{"formula": "AgCd2Fe", "sg": "P4/mmm, tetragonal", "case": "(001)-plane biaxial strain: +2%", "xc": "HSE12s", "remark": "doubtful", "volume [Å³/atom]": 19}
{"formula": "NbW2Au3", "sg": "P4/mmm", "xc": "DFT (PBEsol)", "volume [Å³/atom]": 16}
{"formula": "CdAuNi2", "sg": "P4/mmm, tetragonal", "case": "-0.5% [100] uniaxial strain", "xc": "DFT (PBEsol)", "volume [Å³/atom]": 14}
{"formula": "TaKO3", "sg": "R-3, rhombohedral", "xc": "DFT (PBEsol)", "volume [Å³/atom]": 15, "experimental value": "TaKO3 (Pm-3m): volume = 12.69 Å³/atom (298 K, diffraction)"}
{"formula": "orthorhombic tridymite (SiO2)", "sg": "C2221, orthorhombic", "case": "(100)-plane biaxial strain: +2%", "xc": "DFT (PBEsol)", "volume [Å³/atom]": 16, "experimental value": "unstrained SiO2 (C2221): volume = 15.08 Å³/atom (diffraction)"}
{"formula": "SnSi2", "sg": "I-4m2, tetragonal", "case": "under 6 GPa pressure", "xc": "DFT (r2SCAN)", "volume [Å³/atom]": 23}
{"formula": "SrGeF", "sg": "R-3m, rhombohedral", "xc": "HISS", "volume [Å³/atom]": 21}
{"formula": "A15 Cr3Ge", "case": "(001)-plane biaxial strain: -1%", "xc": "MS2", "volume [Å³/atom]": 11}
{"formula": "Nb3Se2Te4", "sg": "P3m1, trigonal", "case": "under 1 GPa pressure", "xc": "rVV10", "volume [Å³/atom]": 26}
{"formula": "Al3GaN2As2", "sg": "Cmm2, orthorhombic", "xc": "rSCAN", "volume [Å³/atom]": 16}
{"formula": "GaAl3PAs3", "sg": "Cm", "case": "-1% biaxial strain in the (010) plane", "xc": "GFN1-xTB (tight binding)", "volume [Å³/atom]": 22}
{"formula": "TaMgSb", "sg": "P4/nmm, tetragonal", "xc": "PET-OMAD-S (machine-learned potential)", "volume [Å³/atom]": 21}
{"formula": "Au2Y3", "sg": "Cmmm, orthorhombic", "xc": "PET-OMAD-S (machine-learned potential)", "volume [Å³/atom]": 26, "experimental value": "Au2Y3 (P4/mbm): volume = 25.38 Å³/atom (293 K, diffraction)"}
{"formula": "T-NbYO4", "xc": "DFT (r2SCAN)", "volume [Å³/atom]": 12, "experimental value": "NbYO4 (C2/c): volume = 12.36 Å³/atom (diffraction)"}
{"formula": "Al4P2AsSb", "sg": "Amm2, orthorhombic", "case": "(001)-plane biaxial strain: -0.75%", "xc": "DFT-LDA", "volume [Å³/atom]": 22}
{"formula": "Zn3ZrY2", "sg": "C2/m, monoclinic", "xc": "r²SCAN+SOC", "volume [Å³/atom]": 21}
{"formula": "Pb2ZnMgAs4", "sg": "I-4, tetragonal", "case": "+2.4% [100] uniaxial strain", "xc": "DFT (PBEsol)", "volume [Å³/atom]": 28}
{"formula": "BiCsS2", "sg": "R3m, rhombohedral", "xc": "DFT (PBEsol)", "volume [Å³/atom]": 30}
{"formula": "InAl2B2N5", "sg": "Imm2", "case": "-3% uniaxial strain along [001]", "xc": "MACE-MPA-0+D3(BJ) (machine-learned potential)", "volume [Å³/atom]": 9}
{"formula": "antiperovskite Ba3SnO", "sg": "Pm-3m", "xc": "DFT (PBEsol)", "volume [Å³/atom]": 31, "experimental value": "volume = 32.34 Å³/atom (diffraction)"}
{"formula": "ZnHgS2", "sg": "Pmn21, orthorhombic", "xc": "r²SCAN+SOC", "volume [Å³/atom]": 22}
{"formula": "AuKSe2", "sg": "P4/mbm, tetragonal", "case": "(100)-plane biaxial strain: -2%", "xc": "BEEF-vdW", "volume [Å³/atom]": 29, "experimental value": "unstrained AuKSe2 (P4/mbm): volume = 27.16 Å³/atom (diffraction)"}
{"formula": "CaMgBi", "sg": "I4/mmm", "xc": "HSE12+SOC", "volume [Å³/atom]": 28}
{"formula": "Mn2C", "sg": "I4/mcm, tetragonal", "xc": "DFT (PBEsol)", "volume [Å³/atom]": 8}
{"formula": "ZrGeS3Se", "sg": "Cmc21, orthorhombic", "xc": "r²SCAN+rVV10", "volume [Å³/atom]": 22}
{"formula": "Ag2MgSiSe4", "sg": "I-42m, tetragonal", "xc": "N12-SX", "volume [Å³/atom]": 25}
{"formula": "CrV", "sg": "C2/c, monoclinic", "xc": "DFT (r2SCAN)", "volume [Å³/atom]": 12}
{"formula": "Ru6NbTa", "sg": "P4/mmm, tetragonal", "xc": "BEEF-vdW", "volume [Å³/atom]": 15}
{"formula": "HfSrO3", "sg": "R-3, rhombohedral", "xc": "DFT (r2SCAN)", "volume [Å³/atom]": 15}
{"formula": "rutile SnO2", "sg": "P42/mnm, tetragonal", "case": "(100)-plane biaxial strain: -3.6%", "xc": "DFT-LDA", "volume [Å³/atom]": 11, "experimental value": "unstrained SnO2 (P42/mnm): volume = 11.91 Å³/atom (diffraction)"}
{"formula": "YWO4", "sg": "Cmmm", "case": "-2% biaxial strain in the (001) plane", "xc": "DFT (r2SCAN)", "volume [Å³/atom]": 13}
{"formula": "Ag5Ba", "sg": "F-43m, cubic", "xc": "hybrid DFT (HSE06)", "volume [Å³/atom]": 23, "experimental value": "Ag5Ba (P6/mmm): volume = 21.94 Å³/atom (diffraction)"}